First-principles data

SG4 gives the neutral point defect V_{Zn} in Ca3Pt7Zn2 (C2/m, No. 12) (pure-element reservoirs, 36-atom supercell) (remark: doubtful: it includes the strain energy of another functional's geometry) a formation energy of 1.84 eV.
DD-RSH-CAM predicts that Zr substituting for Hf in HfV2O7 (Pa-3) (1 in 4) has a calculated widest gap near the Fermi level of 5.837 eV and a calculated gap between filled and empty levels of 5.837 eV.
r²SCAN+D4 predicts that the neutral point defect V_{H} (site 3 of 4) in AgCN4H4 (P-1, No. 2) (cell size N_atoms = 40) has a net spin moment of the cell of 1 μB.
GGA-PBEsol predicts that SnGe (P63mc, No. 186) has a density of states within about 0.2 eV of the Fermi level of 0.043 states/eV per atom.
r²SCAN gives Mg2Y3Sc (P4/mmm, No. 123) a lattice constant a of 3.714 Å, a lattice constant c of 12.30 Å, a density of 3.525 g/cm³, a mean distance to the nearest neighbour of 3.324 Å and a shortest distance between two atoms of 3.314 Å.
GGA-PBEsol gives Y2Sc2Ag3Hg5 (P1, No. 1) a calculated band gap of 0.00 eV.
r²SCAN+rVV10 predicts that the point defect Fe_{Ni} (site 2 of 2) in Ni2AgCuIn8 (P422, No. 89) (1/4 substitution) has a substitution energy of 0.85 eV.
AM05 predicts that In4Al4N2As5P (Cm, No. 8) (remark: doubtful: it includes the strain energy of another functional's geometry) has a formation energy of -0.25 eV per atom.
r²SCAN gives C substituting for N (site 1 of 4) in Sc6GaN7 (I4/mmm) (7.14% C) a lattice constant a of 3.175 Å, a lattice constant c of 31.21 Å, a mean distance from the doped site to its 6 nearest neighbours of 2.233 Å and a change in volume per atom of 0.861 %.
optPBE-vdW gives a (010)-oriented RbInP surface (C2/m, No. 12) (thickness t = 4.2 Å) an ionization potential of 2.20 eV.
HSE predicts that Pb substituting for Ga in rock-salt GaTe (Fm-3m) (1 in 27) has a substitution energy of 0.16 eV.
r²SCAN predicts that a (001)-oriented Sr3In2P4 surface (Pnnm, No. 58) (thickness t = 8.6 Å) has a calculated band gap of 1.04 eV.
GGA-PBEsol predicts that LaCu2As2 (Fmmm, No. 69) has a volume of 18.1 Å³ per atom.
r²SCAN+SOC gives a (101)-oriented MgTi2Pt2 surface (P4/mbm, No. 127) (thickness t = 9.6 Å) (remark: doubtful: it includes the strain energy of another functional's geometry) a surface energy of 1.78 J/m².
HSE predicts that a (11-20) film of ScInS2 (ca. 7 Å thick, in the ordered crystal's own setting, outermost S sites occupied by O) has a calculated band gap of 1.89 eV.
HISS gives a (010)-oriented Cd4S3Se surface (Pmn21, No. 31) (thickness t = 14.4 Å) (remark: doubtful: it includes the strain energy of another functional's geometry) a surface energy of 0.39 J/m².
GGA-PBEsol predicts that Sr2CoWO6 (P21/c) has a density of states within about 0.4 eV of the Fermi level of 0.339 states/eV per atom, a spin polarisation near the Fermi level of -87.15 % and a largest spin moment on one atom of 2.562 μB. Experiment gives it an ordered moment of 2.35 μB (powder, for Co, 4 K, neutron diffraction).
HSE gives a (110)-oriented CoNi4 surface (I4/m, No. 87) (thickness t = 3.9 Å) a calculated band gap of 0.00 eV.
HSE predicts that the point defect Cu_{Pd} (5-fold site) in La2Pd3InSi4 (P-4m2, No. 115) (1/12 substitution) has a substitution energy of 1.43 eV.
PET-OMat-S (machine-learned potential) predicts that the neutral point defect Sn_{Ti} in Sr3Ti2SnO9 (P-3m1, No. 164) (pure-element reservoirs, 30-atom supercell) has a formation energy of 4.95 eV.
r²SCAN+SOC predicts that the point defect Bi_{S} in a sheet of tantalum disulfide (1/24 substitution) (remark: doubtful: it includes the strain energy of another functional's geometry) has a substitution energy of 2.13 eV.
HSE gives a (11-20)-oriented CoPt2Ni2Si4 surface (P3m1, No. 156) (thickness t = 7.8 Å) (remark: doubtful: it includes the strain energy of another functional's geometry) a surface energy of 1.61 J/m².
HSE06+D3(BJ) predicts that a sheet of TaMoSe4 (Pmma, No. 51) (4 layers thick) has a calculated band gap of 0.00 eV.
WC predicts that Mg2Cd3S3Te2 (R3m, No. 160) has a calculated smallest direct gap of 0.230 eV.
GGA-PBEsol gives the (010) surface of Al5P2As2Sb (Cm) (4.0 Å film) an ionization potential of 5.62 eV.
GGA-PBEsol predicts that the (100) surface of Ti4CrGa3 (I4/mmm) (8.5 Å film) has a work function of 4.49 eV.
HSE predicts that a (110)-oriented TiRuRhAl surface (F-43m, No. 216) (thickness t = 6.4 Å) (remark: doubtful: it includes the strain energy of another functional's geometry) has a surface energy of 2.81 J/m².
HSE predicts that NiPt5Al2 (I4/mmm, No. 139) has a density of states within about 0.4 eV of the Fermi level of 0.264 states/eV per atom, a spin polarisation near the Fermi level of -26.44 % and a largest spin moment on one atom of 1.247 μB.
MACE-MPA-0 (machine-learned potential) predicts that the point defect Zn_{Al} in SrTaIr2Al (I-4m2, No. 119) (1/5 substitution) has a substitution energy of 1.12 eV.
HSE predicts that chalcopyrite cadmium tin phosphide (I-42d, No. 122) has a calculated widest gap near the Fermi level of 1.153 eV and a calculated gap between filled and empty levels of 1.153 eV. As measured, it has a band gap of 1.15 eV (chalcopyrite).
HSE gives a neutral P vacancy (site 1 of 7) in Ta3W2Mo2P7 (P3m1) (42-atom cell, from the pure elements) (remark: doubtful: it includes the strain energy of another functional's geometry) a formation energy of 3.76 eV.
r²SCAN+D3(BJ) predicts that a sheet of Mo5Se8Te2 (Cm, No. 8) (1-layer-thick film) has an ionization potential of 5.38 eV.